Formula & Space group & Case & Method & Remark & Result & experiment \\
\hline
cubic Nb7Ge & Pm-3 & - & PBEsol & without LO-TO splitting & top zone-centre optical mode 249 cm-1 & - \\
CuAgZnSnS4 & I-4 & - & B3PW91 & - & cell volume per atom 22 Å3/atom & - \\
orthorhombic Hf3MoN4 & Pmm2 & - & OFR2 & - & mean density of states in a window of roughly ±0.2 eV centred on E_F 0.384 states/eV per atom & - \\
orthorhombic Ga2Al2PAs3 & Fmm2 & under biaxial strain of -1.5% in the (001) plane & r2SCAN & - & static dielectric constant 11 & - \\
tetragonal BaFeRhP2 & I-4m2 & - & BLYP & doubtful: it includes the strain energy of another functional's geometry & ΔE_f -0.8 eV atom⁻¹ & - \\
orthorhombic Ta5Zr & Cmmm & - & PET-OMat-S (machine-learned potential) & - & bulk modulus B_0 156 GPa & - \\
trigonal BaHfP2O8 & P-3m1 & under biaxial strain of -1.5% in the (0001) plane & PBEsol & without LO-TO splitting & top zone-centre optical mode 1202 cm-1 & - \\
rocksalt zirconium nitride & - & under biaxial strain of -3% in the (111) plane & TM & - & mean density of states in a window of roughly ±0.2 eV centred on E_F 0.315 states/eV per atom; mean carrier speed at the Fermi energy 9.988 10⁵ m/s; ħω_p (directional average) 8.646 eV; unscreened plasma energy in the basal plane 8.712 eV; bare c-axis plasma frequency ω_p,c 8.513 eV; orientation-averaged ρλ product 6.969 10⁻¹⁶ Ω m² & ZrN (Fm-3m): plasma energy 8.07 eV (at room temperature, by spectroscopic ellipsometry, on an epitaxial film), plasma energy 8.08 eV (film, Drude-Lorentz fit to a published dielectric function), plasma energy 7.35 eV (film, 295 K, Drude-Lorentz fit to published optical spectra) \\
trigonal SnZrSSe3 & P3m1 & - & rVV10 & - & min. optical phonon freq. at Γ (imag. as negative) 24.77 cm-1 & - \\
tetragonal CuAuIn2 & P4/mmm & external pressure of 10 GPa & r²SCAN+SOC & - & cell volume per atom 17 Å3/atom & - \\
rhombohedral ScAlPAs & R3m & - & r2SCAN & - & min. optical phonon freq. at Γ (imag. as negative) 34.41 cm-1; orientationally averaged electronic relative permittivity ε_r,∞ 8.124; static refractive index n(0) averaged over directions 2.850 & - \\
monoclinic RbLiCdO2 & C2/m & - & r2SCAN & - & calculated E_g 1.7 eV & - \\
tetragonal Mo7Ir & I4/mmm & - & HSE06 & - & ΔE_f 0.1 eV atom⁻¹ & - \\
CaNiSi2 & R3m & - & HSE06 & - & ΔE_f -0.5 eV atom⁻¹ & - \\
trigonal TiSiC2 & P3m1 & -2% strain applied along the [0001] axis & HSE06 & - & calculated E_g (direct) 1.752 eV; strain-induced change in total energy 2.252 meV atom⁻¹; longitudinal stress in uniaxial tension (+) or compression (−) -2.757 GPa & - \\
Pd2CuSn4 & R-3m & -1.6% biaxial strain in the (10-10) plane & HSE06 & - & mean density of states in a window of roughly ±0.2 eV centred on E_F 0.297 states/eV per atom; strain-induced change in total energy 3.962 meV atom⁻¹; direction-averaged in-plane stress σ_ip (positive for tension) -1.793 GPa & - \\
tetragonal Sc4InN5 & I4/m & - & HISS+SOC & - & electron effective mass 0.45 m0 & - \\
monoclinic NaNbOCl4 & C2 & - & rVV10 & - & ΔE_f -1.9 eV atom⁻¹ & - \\
orthorhombic KLi2SbSe2S2 & Fmm2 & - & PET-OMat-S (machine-learned potential) & - & bulk modulus B_0 21 GPa & - \\
monoclinic Rb2Li2ThO4 & C2/m & - & LDA & - & ΔE_f -2.6 eV atom⁻¹ & - \\
monoclinic Cu4SiGeS4Te2 & Cm & - & HSE06 & - & calculated E_g 1.1 eV & - \\
BaAuInGe2 & I4mm & - & MACE-MPA-0 (machine-learned potential) & - & ΔE_f -0.4 eV atom⁻¹ & - \\
AlB2-type chromium diboride & P6/mmm & - & r²SCAN+rVV10 & - & cell volume per atom 8 Å3/atom & volume 7.82 Å³/atom (diffraction) \\
alpha-Ti & P63/mmc & - & HSE06 & - & cell volume per atom 17 Å3/atom & volume 17.64 Å³/atom (diffraction) \\